DFT results

monoclinic Hf₂TiVO₈ in Cm, #8, -2.25% [001] uniaxial strain
functional: DFT (PBEsol)
mean atomic volume: 13.0 Å³ per atom

orthorhombic BST50 (BaSrTi₂O₆) in Imm2, #44, +1.2% [100] uniaxial strain
functional: DFT (PBEsol)
mean atomic volume: 12.4 Å³ per atom

trigonal hafnium silicate (HfSiO₄) in P3̄m1, #164
functional: RPBE
mean atomic volume: 23.0 Å³ per atom
measured: HfSiO4 (I41/amd): volume = 10.73 Å³/atom (diffraction)

orthorhombic HfSn₂GeO₈ in Pmmm, #47, -0.8% isotropic strain within the (100) plane
functional: r2SCAN meta-GGA
mean atomic volume: 11.4 Å³ per atom

tetragonal Fe₂MnNi in P4/mmm, #123
functional: MACE-MPA-0 (machine-learned potential)
mean atomic volume: 11.2 Å³ per atom

tetragonal RbGaCuN₂ in P4̄m2, #115, +1% [001] uniaxial strain
functional: DFT-LDA
mean atomic volume: 16.5 Å³ per atom

rhombohedral YScB₂O₆ in R3̄, #148
functional: DFT (PBE)
mean atomic volume: 11.1 Å³ per atom

tetragonal lead scandium tantalate (Pb₂ScTaO₆) in P4/mmm, #123
functional: r2SCAN meta-GGA
mean atomic volume: 13.5 Å³ per atom

TlSe-type In₀.₅Ga₀.₅Se
functional: DFT (PBEsol)
mean atomic volume: 24.5 Å³ per atom

trigonal ordered In₀.₅Al₀.₅P in P3m1, #156, P3m1 atomic arrangement with 33% mixed pairs
functional: PET-MAD-S 1.6 (machine-learned potential)
mean atomic volume: 23.0 Å³ per atom

monoclinic TaNbO₅ in Pm, #6, -2% isotropic strain within the (001) plane
functional: PET-MAD-S 1.6 (machine-learned potential)
mean atomic volume: 13.4 Å³ per atom

orthorhombic Pt₂NiAg₂Cu₇ in Pmmm, #47, -2.4% isotropic strain within the (001) plane
functional: SevenNet-0 (machine-learned potential)
mean atomic volume: 13.1 Å³ per atom